DFT results

[LDA] NbCoAs [Pnma], compare: mixture: V_0 (LDA) = 13.32 Å^3/atom, LDA formation energy = -0.640 eV atom⁻¹, maximum atomic moment m_max within the LDA = 0.00 μB
[LDA] Na3InThO5 [Cm], compare: mixture: V_0 (LDA) = 13.12 Å^3/atom, LDA formation energy = -2.419 eV atom⁻¹
[LDA] Ti₂Ta₃Si₃ [P6₃/mcm], compare: mixture: V_0 (LDA) = 14.80 Å^3/atom, LDA formation energy = -0.695 eV atom⁻¹, maximum atomic moment m_max within the LDA = 0.00 μB
[LDA] CaBeSi [P6₃/mmc], compare: mixture: V_0 (LDA) = 17.81 Å^3/atom, LDA formation energy = -0.388 eV atom⁻¹
[LDA] Na₃La₃Mo₂₀S₄₆ [P1], compare: mixture: V_0 (LDA) = 18.16 Å^3/atom, LDA formation energy = -1.130 eV atom⁻¹
[LDA] Na3BiCdO5 [P-1], compare: mixture: V_0 (LDA) = 12.38 Å^3/atom, LDA formation energy = -1.573 eV atom⁻¹
[LDA] c-zirconium(IV) nitride [I4̄3d], compare: structure: V_0 (LDA) = 10.54 Å^3/atom, LDA formation energy = -1.906 eV atom⁻¹ [experiment: volume = 10.94 Å³/atom (diffraction)]
[LDA] Sc₃Pt₂ [R3̄], compare: structure: V_0 (LDA) = 19.05 Å^3/atom, LDA formation energy = -1.045 eV atom⁻¹
[LDA] calcium borohydride [P3₁21], compare: structure: V_0 (LDA) = 8.85 Å^3/atom, LDA formation energy = -0.419 eV atom⁻¹
[LDA] Ti₄O₅ [I4/m], compare: mixture: V_0 (LDA) = 9.54 Å^3/atom, LDA formation energy = -3.143 eV atom⁻¹
[LDA] magnesium perchlorate [I4̄m2], compare: mixture: V_0 (LDA) = 11.02 Å^3/atom, LDA formation energy = -0.767 eV atom⁻¹ [experiment: Mg(ClO4)2 (P21/c): formation enthalpy = -135.97 kcal/mol (298 K); Mg(ClO4)2 (P21/c): volume = 12.82 Å³/atom (296 K, diffraction)]
[LDA] Zr₄IrSi₄ [C2/m], compare: mixture: V_0 (LDA) = 16.50 Å^3/atom, LDA formation energy = -1.065 eV atom⁻¹
[LDA] BePO₃F [R3], compare: mixture: V_0 (LDA) = 17.19 Å^3/atom, LDA formation energy = -2.810 eV atom⁻¹
[LDA] YMgPd₂ [Fm3̄m], compare: mixture: V_0 (LDA) = 17.86 Å^3/atom, LDA formation energy = -0.798 eV atom⁻¹
[LDA] LaBiSb4 [P21/m], compare: mixture: V_0 (LDA) = 29.60 Å^3/atom, LDA formation energy = -0.428 eV atom⁻¹
[LDA] Mn5Si3-type Zr5Si3 [P63/mcm], compare: mixture: V_0 (LDA) = 18.39 Å^3/atom, LDA formation energy = -0.875 eV atom⁻¹ [experiment: volume = 18.71 Å³/atom (diffraction), formation enthalpy = -613 kJ/mol]
[LDA] Zr₆Pt₁₆Si₇ [Fm3̄m], compare: mixture: V_0 (LDA) = 15.26 Å^3/atom, LDA formation energy = -1.022 eV atom⁻¹
[LDA] ZnPdF₆ [R3̄], compare: mixture: V_0 (LDA) = 11.25 Å^3/atom, LDA formation energy = -1.875 eV atom⁻¹ [experiment: volume = 12.10 Å³/atom (diffraction)]
[LDA] V4C2N [P4122], compare: mixture: V_0 (LDA) = 9.44 Å^3/atom, LDA formation energy = -0.884 eV atom⁻¹
[LDA] CaCu5-type ThNi₅, compare: unasked: V_0 (LDA) = 13.06 Å^3/atom, LDA formation energy = -0.420 eV atom⁻¹, maximum atomic moment m_max within the LDA = 0.00 μB [experiment: volume = 14.02 Å³/atom (diffraction), formation enthalpy = -209 kJ/mol (give or take 0.02, by direct synthesis calorimetry)]
[LDA] Cs₂PdI₂Br₄ [I4/mmm], compare: structure: V_0 (LDA) = 31.96 Å^3/atom, LDA formation energy = -0.994 eV atom⁻¹ [experiment: volume = 36.38 Å³/atom (diffraction)]
[LDA] Pb(OH)4 [Fdd2], compare: mixture: V_0 (LDA) = 8.04 Å^3/atom, LDA formation energy = -1.203 eV atom⁻¹
[LDA] Tb₂NiSb₄ [P4̄m2], compare: elements (remark: 4f levels left out): V_0 (LDA) = 23.38 Å^3/atom, LDA formation energy = -0.819 eV atom⁻¹
[LDA] ThTaN₃ [R3̄c], compare: elements: V_0 (LDA) = 12.65 Å^3/atom, LDA formation energy = -1.762 eV atom⁻¹
[LDA] BaCu2Sn2 [C2/m], compare: mixture: V_0 (LDA) = 22.39 Å^3/atom, LDA formation energy = -0.387 eV atom⁻¹
[LDA] Li₄Fe₂Ti₂O₉ [Cmmm], compare: mixture: V_0 (LDA) = 9.34 Å^3/atom, LDA formation energy = -2.440 eV atom⁻¹, maximum atomic moment m_max within the LDA = 3.18 μB
[LDA] LiH₆AsO₆ [R3], compare: mixture: V_0 (LDA) = 6.76 Å^3/atom, LDA formation energy = -1.486 eV atom⁻¹
[LDA] kesterite Na₂ZnSnS₄, compare: mixture: V_0 (LDA) = 23.11 Å^3/atom, LDA formation energy = -0.839 eV atom⁻¹
[LDA] PdZrF₆ [R3̄], compare: mixture: V_0 (LDA) = 13.91 Å^3/atom, LDA formation energy = -2.843 eV atom⁻¹, maximum atomic moment m_max within the LDA = 1.31 μB
[LDA] Zr₂AlN MAX phase, compare: mixture: V_0 (LDA) = 15.77 Å^3/atom, LDA formation energy = -1.303 eV atom⁻¹
[LDA] Li₄Ni₃GaGe₂ [R3m], compare: mixture: V_0 (LDA) = 11.49 Å^3/atom, LDA formation energy = -0.439 eV atom⁻¹
[LDA] LiIn [Fd-3m], compare: mixture: V_0 (LDA) = 18.54 Å^3/atom, LDA formation energy = -0.344 eV atom⁻¹ [experiment: volume = 19.53 Å³/atom (diffraction)]